Calculated properties

## UPS in P4/nmm
PBEsol results
volume: 17.8 A^3/atom
experiment: volume 19.34 Å³/atom (diffraction)

## Sr₂MgRhO₆ in I4/m
PBEsol results
remark: not the ground state; doubtful; without LO-TO splitting
highest-frequency Γ mode without LO–TO splitting: 725 cm-1

## Ba2SeH2 in P-3m1, neutral H vacancy, 30-atom cell
PBEsol results
total magnetic moment per cell: 1 Bohr magnetons
largest atomic spin magnetic moment: 0.027 Bohr magnetons

## MgCd₂ZnSe₄ in P3m1
PBEsol results
remark: without LO-TO splitting
highest-frequency Γ mode without LO–TO splitting: 295 cm-1

## InGa₃Al₃N₇ in R3m, neutral vacant Ga site (site 1 of 3), 42-atom supercell
DD-PBE0 results
computed max. energy gap near EF: 0.998 eV
computed ε(lowest unoccupied) − ε(highest occupied): 0.642 eV
total magnetic moment per cell: 3 Bohr magnetons
largest atomic spin magnetic moment: 0.615 Bohr magnetons

## Cd₂ZnS₂Te(010) in Imm2, 8.4 Å thick layer
r²SCAN results
surface energy per unit area: 0.39 J/m2

## AgCuIn2S4 in I-42m
r²SCAN results
formation energy: -0.62 eV atom⁻¹

## LuAlNb₂O₈ in P1, Hf on the Nb site (6-fold site), sublattice concentration 1/6
N12 results
computed ε(lowest unoccupied) − ε(highest occupied): 1.051 eV